Q: What does HSE06 give for ordered Ga<sub>0.4</sub>Al<sub>0.6</sub>N [Imm2, no. 44] (P = 20 GPa)?
A: The calculated band gap is 4.54 eV.
When Ga0.4Al0.6N (alloy, P63mc) is measured, the band gap is 5.0 eV (film, 10 K, band-edge photoluminescence peak).

Task: estimate the r2SCAN result for B2 Ba5 O6 P2 Sr1 [P-6m2, no. 187].
Answer: calculated band gap 2.01 eV

Task: estimate the r2SCANh result for zinc-blende Si<sub>0.5</sub>Ge<sub>0.5</sub> (P = 1.5 GPa).
Answer: calculated band gap 1.18 eV
Experimentally, Si0.5Ge0.5 (alloy, amorphous) has an optical gap of 1.45 eV (film, hydrogenated a-Si,Ge:H, about 50 at.% Ge, glow discharge, Tauc plot).

Task: estimate the HSE06 result for Gd1 Mg10 Y1 [C2/m, no. 12].
Answer: calculated band gap 0.00 eV

Task: estimate the M11-L result for Ca1 O1.
Answer: calculated band gap 4.28 eV
Measurements on it find a band gap of 7.0 eV.

Q: What does DD-r2SCANH give for As1 F3 O4 Sn3 [R3, no. 146]?
A: The calculated band gap is 5.87 eV.

Task: estimate the HSE12 result for Cd1 Lu1 O1 P1 [R-3m, no. 166].
Answer: calculated band gap 1.45 eV

Q: What does GW (G0W0 from r2SCAN) give for Cu3 Sc3 Se8 Si1 [P-4, no. 81]?
A: The calculated band gap is 2.02 eV.